At the PET-OMAD-S+D3(BJ) (machine-learned potential) level, SeO3 (selenium trioxide) (C2/m) shows a V/N of 11.8 Å³/atom. Measurements on SeO3 (P-421c) find a volume of 15.32 Å³/atom (diffraction).

According to PBE, NaLaGa8 (C2/m) has a V/N of 21.1 Å³/atom.